DFT results

Y$_4$Rh$_2$In$_5$ (space group P2/m, monoclinic); r²SCAN; V/N 24.1 Å³/atom
Sc$_3$SnC (space group Pm$\bar{3}$m, cubic); r²SCAN; average Bader charge of Sc 1.53 e; average Bader charge of Sn -2.20 e; average Bader charge of C -2.38 e
Bi3BO6 (space group Pnma); r2SCAN shifted to the HSE06 gap+SOC; optical absorption edge at 1 μm⁻¹ (direct transitions only) 3.08 eV; calculated absorption edge offset above E$_g$ 0.27 eV; optical absorption edge at 10 μm⁻¹ (direct transitions only) 3.39 eV; linear absorption coefficient (direct transitions, 589 nm) 0.00 per μm; theoretical maximum power conversion efficiency of a 0.5 μm thick solar cell from direct absorption 3.8 %
BiV$_3$O$_9$ (space group C222$_1$, orthorhombic); r²SCAN; band gap pressure coefficient 9.4 meV/GPa; calculated dE_g/d ln V -0.35 eV; calculated hydrostatic deformation potential of the lowest direct gap (dE/d ln V) 0.36 eV; bulk modulus −V(∂P/∂V) 37.7 GPa
Ta$_4$CoC$_2$ (space group Cmcm, orthorhombic); r²SCAN; C$_{44}$ 116 GPa; C$_{55}$ 159 GPa; C$_{66}$ 183 GPa
PrCuPb (space group P63/mmc); r²SCAN; electronic density of states at the Fermi level N(E$_F$) 0.24 per eV per atom
AlRhO$_2$ (space group P6$_3$/mmc, hexagonal); r²SCAN; R at λ = 450 nm 46 %; R at λ = 550 nm 51 %; R at λ = 633 nm 61 %; R at λ = 650 nm 62 %
RbAtCl$_4$ (space group I4/mcm, tetragonal); r2SCAN+rVV10; nearest-neighbour bond length d(At–Cl) 2.58 Å; nearest-neighbour bond length d(Rb–Cl) 3.30 Å
Na$_2$TlIrCl$_8$ (space group P2/m, monoclinic); r2SCAN+rVV10; mean Na Bader volume 8.9 Å^3; mean Tl Bader volume 19.6 Å^3; mean Ir Bader volume 14.7 Å^3; mean Cl Bader volume 29.6 Å^3
Sr$_3$LaIr$_8$ (space group R3m, rhombohedral), 193Ir Mössbauer parameters; r²SCAN; site-averaged isomer shift δ$_{IS}$ (rel. to Ir metal) 1.19 mm/s
RbTcHCl$_6$ (space group P1, triclinic); r2SCAN+rVV10; electron density-of-states effective mass 10 m₀; effective density of states at the conduction band edge at 300 K 8.2e+20 cm^-3; spacing of the two lowest conduction bands in the spin channel of the CBM 0.07 eV; effective mass (holes) 5.5 m₀; effective hole mass for density of states calculations 5.1 m₀; valence band effective density of states N$_v$ at 300 K 2.9e+20 cm^-3
PbCu$_4$(AsO$_4$)$_3$ (space group P$\bar{1}$, triclinic); r²SCAN; E$_f$ -1.14 eV per atom
ZrPtIn (space group P-62m); r²SCAN; total DOS at the Fermi energy calculated with SOC 0.25 per eV per atom
BaZnInBi$_2$ (space group C2/m, monoclinic); r2SCAN+rVV10; electronic density of states at the Fermi level N(E$_F$) 0.26 per eV per atom
Sc$_2$Pd$_3$Cu (space group P$\bar{3}$m1, trigonal); r²SCAN; copper electric field gradient (V$_{zz}$) -0.65 ×10²¹ V/m²; EFG asymmetry (Cu) 0.00; absolute value of the nuclear quadrupole coupling constant of copper 3.46 MHz; maximum copper nuclear quadrupole resonance (NQR) frequency 1.73 MHz
CuAm$_2$(SO$_4$)$_2$(TeO$_3$)$_2$ (space group P$\bar{1}$, triclinic); r²SCAN; Cu local moment -0.69 μ_B; Am local moment 5.47 μ_B
LaNi4Si (space group Cmmm); r²SCAN; Drude plasma energy ħΩ_p 3.88 eV; root-mean-square Fermi velocity 3.55 ×10⁵ m/s; product of electrical resistivity ρ and carrier mean free path λ 12.5 ×10⁻¹⁶ Ω m²; ω$_p$,min 3.25 eV; maximum plasma frequency 4.53 eV; ρ$_{0λ}$ along the best axis 10.0 ×10⁻¹⁶ Ω m²
URh6Si4 (space group P-6m2); r²SCAN; U 6d PDOS at E$_F$ (states/eV/U atom) 0.29; U 5f PDOS at E$_F$ (states/eV/U atom) 0.68; Rh 4d PDOS at E$_F$ (states/eV/Rh atom) 0.30; Si 3p PDOS at E$_F$ (states/eV/Si atom) 0.13
SrPd$_5$Ga$_2$ (space group Immm, orthorhombic); r²SCAN; B$_0$ 111 GPa
AgGa6Al2 (space group P-6m2); r²SCAN; worst-axis resistivity scaling figure of merit ρ$_0$ × λ 7.76 ×10⁻¹⁶ Ω m²
LiAm$_2$O$_3$ (space group Immm, orthorhombic); r²SCAN; magnetic polarization J 1.89 T; electron spin polarisation at ε$_F$ 100 %
V$_3$Ru$_4$Ga (space group Pmmm, orthorhombic); r²SCAN; absorption cross section per unit volume of a small sphere in water from 400 to 700 nm 7.0 μm²/μm³; absorption cross section per unit volume of a small sphere in water from 700 to 1350 nm 2.6 μm²/μm³
Fe$_7$B$_3$ (space group P6$_3$mc, hexagonal); r²SCAN; B local moment -0.20 μ_B
Cs$_2$V$_5$O$_{13}$ (space group I4mm, tetragonal); HSE06; calculated band-gap energy 2.59 eV
2H beta-CuSCN; HSE06; calculated E$_g$^dir 3.63 eV; calculated band gap including spin-orbit coupling 3.18 eV; vs experiment: band gap = 3.6 eV; CuSCN (rhombohedral beta-CuSCN, R3m): smallest direct gap = 3.84 eV (film, UV-vis absorption)
Fe$_3$OF$_5$ (space group P2$_1$, monoclinic); r2SCAN+U; V/N 11.8 Å³/atom
Sc$_4$CoTe (space group P2$_1$/m, monoclinic); r²SCAN; electron occupation of the 5p subshell per tellurium atom 4.6; Te 5p-band center vs. E$_F$ (occupied states) -4.53 eV
Ce(AsO$_4$)F (space group Pnma, orthorhombic); r²SCAN; C$_{11}$ 193 GPa; C$_{12}$ 36.5 GPa; C$_{13}$ 71.0 GPa; C$_{22}$ 196 GPa; C$_{23}$ 57.3 GPa; C$_{33}$ 167 GPa
Na$_3$FeIn$_2$O$_6$ (space group C2/m, monoclinic); r2SCAN+U; electron density-of-states effective mass 0.91 m₀; effective density of states at the conduction band edge at 300 K 2.2e+19 cm^-3; spacing of the two lowest conduction bands in the spin channel of the CBM 0.17 eV; effective mass (holes) 4.8 m₀; effective hole mass for density of states calculations 11 m₀; valence band effective density of states N$_v$ at 300 K 8.8e+20 cm^-3
ZrCu$_2$Zn$_3$ (space group P6$_3$/mmc, hexagonal); r²SCAN; bandwidth of hyperbolic dispersion 0.00 eV; ⟨ε$_2$^inter⟩ (800–2500 nm) 43
GaSbO$_3$ (space group R$\bar{3}$, rhombohedral); r2SCAN+rVV10; electron occupation of the 4s subshell per gallium atom 0.5; VBM-referenced center of mass of the occupied Ga 4s partial DOS -6.26 eV; electron occupation of the 4p subshell per gallium atom 0.7; VBM-referenced center of mass of the occupied Ga 4p partial DOS -4.16 eV; electron occupation of the 5s subshell per antimony atom 1.5; VBM-referenced center of mass of the occupied Sb 5s partial DOS -6.29 eV
MnPa$_2$Se$_6$ (space group P2$_1$/c, monoclinic); r²SCAN; VBM-referenced center of mass of the occupied Se 4p partial DOS -3.21 eV